Computed values

rhombohedral Ti3Nb2C2N3 in R3m, +2.25% biaxial strain in the (0001) plane by GGA-PBE → (0001) out-of-plane strain -1.661 %
ZrW2 in Fd-3m by r²SCAN → density of states within about 0.2 eV of the Fermi energy 0.422 states/eV per atom
orthorhombic lithium metasilicate in Cmc21 by GGA-PBEsol → unit-cell parameter a 9.391 Å, cell parameter along the b axis 5.383 Å, c 4.666 Å, density ρ 2.534 g/cm³, mean nearest-neighbour distance 1.726 Å [measured: a = 9.36, b = 5.395, c = 4.675 Å (diffraction, on the paper's own axes), density 2.478 g/cm³ (orthorhombic)]
trigonal GeSi3C4 in P3m1, +0.75% biaxial strain in the (0001) plane by MS2 → theoretical E_g (direct) 3.599 eV
trigonal LaBiSc2O6 in P3m1 by SevenNet-l3i5 (machine-learned potential) → lowest zone-centre optic mode frequency (negative when imaginary) 47.34 cm-1
hexagonal InBN2 in P-6m2 by DFT-LDA → formation energy from the elements 0.90 eV/atom
hexagonal zinc selenide, started as wurtzite by Stillinger-Weber (force field) → elastic stiffness coefficient c44 25.08 GPa, Poisson's ratio (Hill) 0.311, polycrystalline longitudinal sound velocity 4.333 km/s, shear sound speed (polycrystalline) 2.268 km/s, elastic Debye temperature θ_D 266.5 K [measured: ZnSe (F-43m): Poisson's ratio 0.29, longitudinal speed of sound 4.58 km/s, transverse speed of sound 2.46 km/s, Debye temperature 275 K (low-temperature limit)]
tetragonal BaPbHf2O6 in P4/mmm by GGA-PBEsol → elastic stiffness coefficient c33 355.5 GPa, elastic stiffness coefficient c44 79.92 GPa, Poisson's ratio (Hill) 0.266, polycrystalline longitudinal sound velocity 5.727 km/s, shear sound speed (polycrystalline) 3.234 km/s, elastic Debye temperature θ_D 443.8 K